Calculated properties

- MgSbSe₂I [C2/m, #12]: DFT-LDA calculated band gap 1.2 eV
- In₂HfCl₂Br₄ [C2/m, #12]: HSE06 hybrid DFT calculated band gap 3.7 eV
- Ca₄AgCuN₂ [Amm2, #38]: optB88-vdW calculated band gap 0.0 eV
- NaGe₆ [Cmcm, #63]: HSE03 calculated band gap 0.0 eV
- WSnS₃Se (110) surface [Imm2, #44], 10.2 Å film: HSE06 hybrid DFT calculated band gap 0.0 eV
- ordered BaPdSe₁.₅S₀.₅ [Pm, #6]: ωB97X calculated band gap 5.3 eV
- Na₂LaSbTe₄ [P2/m, #10]: HSEsol calculated band gap 1.3 eV
- La₈PtAu₂, (110) slab, about 10 Å thick (on the ordered crystal's own axes): HSE06 hybrid DFT calculated band gap 0.0 eV
- TlCuZrSe₃ (110) surface [Cmcm, #63], 7.4 Å film: HISS+SOC calculated band gap 2.3 eV
- Ta₄FeRh [P4/mcc, #124]: optB86b-vdW calculated band gap 0.0 eV
- Nb₃MoCN₂ (100) surface [Immm, #71], 8.7 Å film: r2SCAN meta-GGA calculated band gap 0.0 eV
- Ca₃NiAl₃Si₂ (101̄0) surface [P6̄2m, #189], 5.9 Å film: BLYP calculated band gap 0.0 eV
- CaTlSbCl6 [P312], (11-20) surface, 7.0 Å film: r2SCAN meta-GGA calculated band gap 3.6 eV
- HgZn2S2Se [P3m1], (11-20) surface, 7.9 Å film: r2SCAN meta-GGA calculated band gap 1.8 eV
- MgLaNi₂Si₂ [P3̄m1, #164]: WC calculated band gap 0.0 eV
- Ir [P63/mmc], (0001) surface, 6.6 Å film: HISS calculated band gap 0.0 eV; vs measured: bulk Ir (phase not stated): band gap = 0 eV (metallic, no gap)
- ordered In₀.₈Ga₀.₂As [I4̄m2, #119]: HSE06 hybrid DFT calculated band gap 0.4 eV; vs measured: In0.8Ga0.2As (alloy, F-43m): band gap = 0.51 eV (film, 300 K, direct, epitaxial single crystal on (100) GaAs, n = 1e17 to 1e18 cm-3, electroreflectance)
- CaSn₂Te₃, (001) slab, about 13 Å thick ({110} on the underlying cubic axes): HSE06 hybrid DFT calculated band gap 0.5 eV
- NpO₂ [Fm3̄m, #225]: HSE06 hybrid DFT calculated band gap 2.6 eV; vs measured: NpO2 (Fm-3m): band gap = 2.85 eV (film, 295 K, optical absorption)
- RuPt4Pd [P4/mmm]: HSE06 hybrid DFT calculated band gap 0.0 eV
- MgCu2SiTe4 [Pmn21]: HSE06 hybrid DFT calculated band gap 1.6 eV
- Y2O3, (001) film, about 13 Å thick, with Gd for the outermost Y: HISS calculated band gap 3.6 eV
- VBiO₃ (100) surface [Pnma, #62], 11.2 Å film: HSE12 calculated band gap 2.7 eV
- Hf₂ZrN (100) surface [Cmmm, #65], 7.2 Å film: HSE06 hybrid DFT calculated band gap 0.0 eV